intermetallic CrPt2Pd (space group P4/mmm) by MACE-MPA-0 (machine-learned potential) → mean atomic volume 15.1 Å³ per atom
Ca2Al3InO8 (space group Pm) by PBEsol → ε_s 12.2
Y5Ta2O12 (yttrium tantalum oxide) (space group C2/m) by WC (remark: doubtful: a missing or small moment may come from starting with too little spin, or none) → calculated energy gap 0.00 eV
A15 vanadium-gallium (space group Pm-3n) by optPBE-vdW → DOS within ~0.2 eV of E_F 1.879 states/eV per atom
LiLuOS (space group P4/nmm) by PET-MAD-S 1.6+D3(BJ) (machine-learned potential) (remark: without LO-TO splitting) → top zone-centre optical mode 598 1/cm
Rb2CaMgSb2 (rubidium calcium magnesium antimonide) (space group P-4m2) by r2SCAN → ε_s 10.8
LaCd (space group Cmcm) by LDA → DOS within ~0.2 eV of E_F 1.112 states/eV per atom, mean carrier speed at the Fermi energy 3.031 10⁵ m/s
Ta2CSi (space group Pmc21) by r²SCAN+D3(BJ) → ΔH_f -0.21 eV/atom
HfPdIn (space group Cmcm) by PBEsol → ΔH_f -0.51 eV/atom
3R-MoS2 (space group R3m), at 2 GPa by r²SCAN+D3(BJ) → mean atomic volume 17.1 Å³ per atom; vs expt.: MoS2 (R3m) at ambient pressure: volume 17.73 Å³/atom (diffraction)
intermetallic RbNaMg2Bi2 (space group P4mm) by B1WC → calculated smallest valence-to-conduction band gap at the same k-point 0.873 eV
Cd7S3Te4 (space group Imm2) by MACE-MPA-0 (machine-learned potential) → Hill shear modulus 13.58 GPa, Hill-averaged Young's modulus 36.47 GPa, Hill-averaged Poisson ratio 0.343, polycrystalline longitudinal sound velocity 3.310 km/s, v_t (polycrystal) 1.619 km/s, Θ_D (elastic) 170.7 K